Simulation summary

According to r2SCAN meta-GGA, Li₂Ni₃CuGe₂ [R3m, rhombohedral] has a volume of 11 Å³ per atom.

At the HSE06 hybrid DFT level, NaBeSb [P6₃/mmc, hexagonal] shows a computed least direct gap of 2.13 eV.

At the r2SCAN+rVV10 level, CsCuHfSe₃ [Cmcm, orthorhombic] shows a computed band gap of 0.6 eV. Measurements on it find a band gap of 1.2 eV (powder, diffuse reflectance).

According to r2SCAN meta-GGA, defect chalcopyrite CdAl₂Se₄ [I4̄, tetragonal] has a net magnetic moment of 0.0 μB per atom.

According to r2SCAN meta-GGA, LaPd3Ge2 [P6/mmm] has a computed band gap of 0.0 eV.

According to r2SCAN meta-GGA, half-Heusler MgAuSn [F-43m] has a shear modulus of 30 GPa and a Young's modulus of 80 GPa.

At the r2SCAN+U+V (U and V by linear response) level, Rb₂MnPdF₆ [P4/mmm, tetragonal] (element: Pd) shows a largest moment of an atom by r2SCAN+U+V of 4.22 μB.

According to r2SCAN+U, FeGe₃O₈ [P2/m, monoclinic] has a volume of 10 Å³ per atom.

According to an optimally tuned hybrid (PBE-based), LiInS₂ [Cm, monoclinic] has a tuned share of exact exchange at short range of 37.6 % and a spread of the Wannier function that it's tuned on of 1.96 Å².

According to r2SCAN meta-GGA, TlBa₂PaO₆ [R3̄, rhombohedral] has a density of 8.04 g/cm³, an energy above competing phases of -37 meV/atom and a cohesive energy of 5.82 eV/atom.

According to r2SCAN+rVV10, C₆H₁₆P₂O₄ [P1̄, triclinic] has a net magnetic moment of 0.0 μB per atom.

According to r2SCAN+rVV10, PaSbTe [P4/nmm] has a largest atomic moment of 1.20 μB, a magnetisation of 0.00 T, a size of the spin polarisation at Fermi level of 0.0 % and a lead of parallel spins over the best other order of -19 meV per magnetic atom.

At the r2SCAN meta-GGA level, TiTc₂ [I4/mmm, tetragonal] shows a density of 9.23 g/cm³, an energy above competing phases of 18 meV/atom, a cohesive energy of 6.14 eV/atom and a states at Fermi level of 0.60 per eV per atom.

At the DFT (PBE) level, AgMnF6 [P-1] shows a volume of 14 Å³ per atom.

At the a learned potential, which relaxed it where DFT didn't level, PdCuSn [P63/mmc] shows a volume, as a learned potential alone relaxes it of 15.91 Å³ per atom, a formation energy, as a learned potential alone relaxes it of -0.315 eV per atom and an energy above rivals, as a learned potential alone relaxes it of 86 meV per atom.

According to r2SCAN meta-GGA, Fe₃GaN₄ [I4̄2m, tetragonal] has a largest atomic moment of 3.27 μB and a magnetisation of 0.00 T.

According to DFT (PBE), Y₂Cu₃Be₄ [R3̄m, rhombohedral] has a bulk modulus of 97 GPa.

At the HSE06 with spin-orbit coupling level, Li4MgSn2S7 [Cc] shows an excess of the least direct gap over the band gap by HSE06 with spin-orbit coupling of 0.00 eV and a narrowing of HSE06's band gap by spin-orbit coupling of 0.01 eV.

At the r2SCAN meta-GGA level, Pt₈Si₃ [Pm3̄m, cubic] shows a volume of 16 Å³ per atom.

At the r2SCAN+U level, CoF3 [Cmmm] shows a net magnetic moment of 0.0 μB per atom.

At the DFT (PBE) level, ThAsO [P4/nmm, tetragonal] shows a net magnetic moment of 0.0 μB per atom.

According to r2SCAN meta-GGA, Sc₂Pd₃Sn₃ [P6₃/mcm, hexagonal] has a density of 7.75 g/cm³, an energy above competing phases of 102 meV/atom, a cohesive energy of 4.45 eV/atom and a states at Fermi level of 0.38 per eV per atom.

According to the learned potential PET-MAD, at its own relaxed structure and not DFT's, BaBi₂ [I4/mmm, tetragonal] has a volume, as a learned potential alone relaxes it of 40.48 Å³ per atom, a formation energy, as a learned potential alone relaxes it of -0.689 eV per atom and an energy above rivals, as a learned potential alone relaxes it of 128 meV per atom.

At the r2SCAN meta-GGA level, Co₃H [P6₃/mmc, hexagonal] shows a volume of 8 Å³ per atom.